DFT results

PBE0 predicts that zinc blende BP (-1.2% isotropic strain within the (001) plane) has a computed minimum vertical band gap of 5.004 eV. In the lab, BP (F-43m) shows a smallest direct gap of 4.25 eV (film, photo- and electroreflectance). PBEsol predicts that tetragonal KLiSe (space group P4/nmm) (in the unit cell of KLiTe) has a lowest Γ-point phonon frequency excluding acoustic modes (imaginary reported as negative) of 62.98 1/cm. PET-OMat-S (machine-learned potential) gives trigonal In₂ScN₃ (space group P-3m1) an enthalpy of formation of -0.46 eV/atom. RPBE gives antiperovskite La3AlN (space group Pm-3m) an atomic volume of 27.3 Å^3/atom. r²SCAN gives rhombohedral Y₂C (space group R-3m) ([0001] axis strained uniaxially by -3%) a DOS within ~0.2 eV of E_F of 0.766 states/eV per atom, an average electron speed at the Fermi level of 2.104 10⁵ m/s, a Drude plasma energy ħω_p averaged over directions of 2.025 eV, an ω_p (basal plane) of 2.290 eV, a Drude plasma energy ħω_p along the c axis of 1.343 eV and a direction-averaged ρλ of 23.92 10⁻¹⁶ Ω m². PBE predicts that tetragonal Al₃Ag (space group P4/mmm) (in the unit cell of Ru₃Ag) has a DOS within ~0.2 eV of E_F of 0.291 states/eV per atom and an average electron speed at the Fermi level of 10.82 10⁵ m/s. PET-OMat-S+D3(BJ) (machine-learned potential) predicts that antifluorite Rb₂Se (space group Fm-3m) (-1.5% isotropic strain within the (001) plane) has an energy relative to the unstrained structure of 1.617 meV/atom and a mean biaxial stress (tension positive) of -0.410 GPa. LDA predicts that trigonal InAl₂N₃ (space group P3m1) has an enthalpy of formation of -1.13 eV/atom. mBJ predicts that rhombohedral Sr₂AsI (space group R-3m) has a computed minimum vertical band gap of 2.151 eV. PBEsol gives trigonal CaBe₂As₂ (space group P-3m1) a harmonic mean of the directional hole effective masses of 0.214 m_0. r²SCAN gives Pb3SiO8 (space group Immm) an atomic volume of 12.4 Å^3/atom. PBE gives trigonal ordered Ga₀.₅Al₀.₅P (space group P3m1) ([0001] axis strained uniaxially by +2%) an atomic volume of 21.2 Å^3/atom.